DFT results

When ferruccite (NaBF4) (Cmcm) is calculated with DFT-r2SCAN (remark: without LO-TO splitting), the top optical phonon is 1106 cm-1.
When Sr2TiNbO6 (I4/m) is calculated with SevenNet-l3i5 (machine-learned potential) (remark: without LO-TO splitting), the top optical phonon is 708 cm-1.
When a sheet of WS2 (+0.5% in-plane uniaxial strain perpendicular to the shortest lattice vector) is calculated with DFT-PBEsol (remark: without LO-TO splitting), the top optical phonon is 437 cm-1.
When Cu2ScAlO4 (C2/m) is calculated with MACE-MPA-0+D3(BJ) (machine-learned potential) (remark: without LO-TO splitting), the top optical phonon is 720 cm-1.
We ran SevenNet-l3i5+D3(BJ) (machine-learned potential) on ordered Sn0.25Ge0.25Si0.5O2 (Cmm2) (remark: without LO-TO splitting) and found that its top optical phonon is 860 cm-1.
We ran AM05 on TlBiTeSe (C2/m) (remark: without LO-TO splitting) and found that its top optical phonon is 135 cm-1.
When Sr2MnNiO6 (P4/mmm) is calculated with SevenNet-l3i5 (machine-learned potential) (remark: without LO-TO splitting), the top optical phonon is 435 cm-1.
We ran MACE-MPA-0 (machine-learned potential) on ordered In1.5Ga1.5NAs2 (Pm) (remark: without LO-TO splitting) and found that its top optical phonon is 468 cm-1.
When SrCoOTe (Cmcm) is calculated with DFT-PBEsol (remark: without LO-TO splitting), the top optical phonon is 597 cm-1.
We ran PET-OMat-S (machine-learned potential) on ordered Hg0.5Mg0.5S (P3m1) (remark: without LO-TO splitting) and found that its top optical phonon is 313 cm-1.
In the lab, Te (P3121) shows a highest zone-centre phonon of 142 cm⁻¹ (crystalline tellurium, Raman scattering). We ran PET-OMAD-S (machine-learned potential) on trigonal Te (P3121) (remark: without LO-TO splitting) and found that its top optical phonon is 131 cm-1.
When ordered PbS0.75Se0.125Te0.125 (R-3m) is calculated with PET-OMAD-S (machine-learned potential) (remark: without LO-TO splitting), the top optical phonon is 215 cm-1.
Measurements on MgTiO3 (R-3) at ambient pressure find a highest zone-centre phonon of 714 cm⁻¹ (powder, 293 K, Raman spectroscopy). When geikielite (MgTiO3) (external pressure of 5 GPa) is calculated with PET-MAD-S 1.6 (machine-learned potential) (remark: without LO-TO splitting), the top optical phonon is 716 cm-1.
When RuNiAl2 (P4/mmm) is calculated with DFT-PBE (remark: without LO-TO splitting), the top optical phonon is 373 cm-1.
When InAlN2 (P3m1) (+1.5% uniaxial strain along [0001]) is calculated with DFT-PBEsol (remark: doubtful; without LO-TO splitting), the top optical phonon is 692 cm-1.
We ran DFT-PBEsol on CeMg (Pm-3m) (+0.8% [001] uniaxial strain) (remark: without LO-TO splitting) and found that its top optical phonon is 226 cm-1.
When ordered Ge0.75Si0.25 (P3m1) (shear strain of +1.8% between the [1-100] and [0001] directions) is calculated with DFT-PBE (remark: without LO-TO splitting), the top optical phonon is 380 cm-1.
When Ba2HfPbO6 (P4/mmm) is calculated with MACE-MPA-0 (machine-learned potential) (remark: without LO-TO splitting), the top optical phonon is 645 cm-1.
Experiment gives CdTe (F-43m) a highest zone-centre phonon of 141 cm⁻¹ (Raman scattering). We ran DFT-PBE on wurtzite CdTe (P63mc) (remark: without LO-TO splitting) and found that its top optical phonon is 135 cm-1.
When PbSnPSb (R3m) is calculated with PET-MAD-S 1.6+D3(BJ) (machine-learned potential) (remark: without LO-TO splitting), the top optical phonon is 360 cm-1.
When YGeSbTe4 (I-4m2) is calculated with SevenNet-0 (machine-learned potential) (remark: without LO-TO splitting), the top optical phonon is 148 cm-1.
When ordered PbS0.5Se0.5 (Amm2) is calculated with DFT (LDA) (remark: without LO-TO splitting), the top optical phonon is 215 cm-1.
When ordered CsCl0.5I0.5 (R-3m) is calculated with DFT-PBEsol (remark: without LO-TO splitting), the top optical phonon is 105 cm-1.
When Ta2S5 (Pmmn) is calculated with MACE-MPA-0 (machine-learned potential) (remark: doubtful: it relaxed to a cell whose proportions differ from the given one's by over 8%; without LO-TO splitting), the top optical phonon is 498 cm-1.
When ordered Cd0.5Zn0.5O (P3m1) (biaxially strained by +1.2% in the (0001) plane) is calculated with DFT-PBE (remark: without LO-TO splitting), the top optical phonon is 511 cm-1.
Experiment gives SrZn2P2 (P-3m1) a highest zone-centre phonon of 313 cm⁻¹ (film, Raman). When SrZn2P2 (P-3m1) (shear strain of +3% between the [11-20] and [0001] directions) is calculated with DFT-PBEsol (remark: without LO-TO splitting), the top optical phonon is 298 cm-1.
Measurements on CdS (F-43m) find a highest zone-centre phonon of 246 cm⁻¹ (film, 4.1 nm, 100 K, in situ resonant Raman). When wurtzite CdS is calculated with DFT-PBE (remark: without LO-TO splitting), the top optical phonon is 278 cm-1.
When HfZr2WC4 (Cm) is calculated with PET-OMAD-S (machine-learned potential) (remark: without LO-TO splitting), the top optical phonon is 685 cm-1.
We ran PET-OMat-S (machine-learned potential) on GeBi2SeTe3 (Imm2) (remark: without LO-TO splitting) and found that its top optical phonon is 172 cm-1.
When ordered Si0.375Ge0.625 (P-43m) is calculated with DFT-PBEsol (remark: without LO-TO splitting), the top optical phonon is 405 cm-1.
When Si0.75Ge0.25 (diamond-type random alloy, Fd-3m) is measured, the highest zone-centre phonon is 502 cm⁻¹ (film, 300 K, Raman scattering). When Si3Ge (P-4m2) is calculated with DFT-PBEsol (remark: without LO-TO splitting), the top optical phonon is 486 cm-1.
We ran DFT-r2SCAN on WPt3 (I4/mmm) (biaxially strained by -2.25% in the (001) plane) (remark: without LO-TO splitting) and found that its top optical phonon is 207 cm-1.